Simulation summary

crystal; space group; method; result; experiment
C6H18Cl4N2Pt; P2_1/c; r²SCAN+rVV10; E_form -0.37 eV per atom; -
C13H13ClN2O3; P2_1; r²SCAN+rVV10; E_form -0.28 eV per atom; -
Ca3CuAl4; Pmmn; r²SCAN; "real part of the dielectric function at 633 nm -3.9; imaginary relative permittivity (2nk) at 633 nm 19"; -
C5H6F6O2; P1; r²SCAN+rVV10 shifted to the HSE06 gap; "absorption threshold for vertical transitions at α = 1 μm⁻¹ 7.79 eV; theoretical absorption onset relative to the band gap 0.08 eV; absorption threshold for vertical transitions at α = 10 μm⁻¹ 8.72 eV; direct absorption coefficient at 589 nm 0.00 per μm; limiting efficiency of a 0.5-micrometre-thick solar cell based on the direct absorption spectrum 0.0 %"; -
ZrSbH; P-6m2; r²SCAN; "⟨q_Bader⟩(Zr) 1.64 e; ⟨q_Bader⟩(Sb) -1.06 e; ⟨q_Bader⟩(H) -0.58 e"; -
double perovskite Sr2CaReO6; -; r²SCAN; total magnetic moment per atom 0.10 μB/atom; -
Sc4Ag3Zn; P4/mmm; r²SCAN; bulk modulus K 87 GPa; -
Ba2Gd(CO3)2F3; Pbcn; r²SCAN; cell volume per atom 14.1 Å^3/atom; volume = 14.06 Å³/atom (diffraction)
Li4ScCrO6; C2; r²SCAN+U shifted to the HSE06 gap; "long-wavelength limit of the optical refractive index n_∞ 2.26; ε_∞ 5.13; real part of the complex refractive index at 589 nm 2.59; static electronic birefringence 0.292; Δn(589 nm) 0.534; absorption threshold for vertical transitions at α = 1 μm⁻¹ 2.26 eV"; -
Mg3Fe4V6O24; P-1; r²SCAN+U; electron effective mass m* 28.00 mₑ; -
double perovskite LiLa2OsO6; -; r²SCAN; "mean Bader basin volume V_Bader of Li 2.9 Å³; mean Bader basin volume V_Bader of La 17.7 Å³; mean Bader basin volume V_Bader of Os 10.4 Å³; mean Bader basin volume V_Bader of O 12.6 Å³"; -
RbLaSe2; R-3m; HSE; "theoretical min. direct gap 3.38 eV; theoretical SOC-corrected band gap 2.85 eV; theoretical SOC-corrected minimum direct gap 3.23 eV"; -